Calculated properties

| Crystal | Space group | System | experiment | Method | Result |
|---|---|---|---|---|---|
| Hf2SnS2Se4 | P3m1 | - | - | DD-r2SCANH+SOC | calculated smallest direct gap 2.123 eV |
| KTlGeCl6 | F-43m | - | - | HSE06 | calculated smallest direct gap 3.468 eV |
| RbMgTlF4 | I4mm | +2.4% biaxial strain in the (001) plane, other dimensions held | - | HSE06 | calculated smallest direct gap 5.537 eV |
| ZnIn2TiO6 | R3 | -4.5% uniaxial strain along [0001], other dimensions held | - | r2SCANh | calculated smallest direct gap 4.089 eV |
| PbSnO3 | C2/m | - | PbSnO3 (Fd-3m): band gap 2.8 eV (powder, UV-vis diffuse reflectance) | r2SCANh+SOC | calculated smallest direct gap 3.075 eV |
| ordered Sc0.75Ga0.25N | Pmmn | on the lattice of Sc3InN4 | - | HSE06 | calculated smallest direct gap 1.565 eV |
| BiSe2 (bismuth diselenide) | P-1 | - | - | HSE06+D3(BJ) | calculated smallest direct gap 1.070 eV |
| MgCd5Se6 | P3m1 | - | - | GLLB-SC | calculated smallest direct gap 1.764 eV |
| MgCd3S3Se | P3m1 | +2.4% biaxial strain in the (0001) plane | - | r2SCAN | calculated smallest direct gap 1.603 eV |
| MgH2CdO2Cl2 | P3m1 | - | - | revM06 | calculated smallest direct gap 6.269 eV |
| ordered Cd0.5Hg0.5S | R3m | at 1.5 GPa | - | TASK | calculated smallest direct gap 1.124 eV |
| MgCd2Se3 | Cmc2_1 | +2% biaxial strain in the (001) plane, other dimensions held | - | HSE06 | calculated smallest direct gap 2.072 eV; energy relative to the unstrained cell 7.649 meV/atom; mean in-plane stress, positive in tension 2.093 GPa |
| RbCsCaH4 | I4mm | - | - | GW (G0W0@HSE06) | calculated smallest direct gap 6.002 eV |
| ZnBiI | Cmcm | -1.6% uniaxial strain along [001] | - | HSE06+D3(BJ) | calculated smallest direct gap 0.681 eV |
| NaS | C2/m | - | - | B1WC | calculated smallest direct gap 2.545 eV |
| Hg3Zn3Se4Te2 | Cm | at 0.5 GPa | - | B1WC | calculated smallest direct gap 0.702 eV |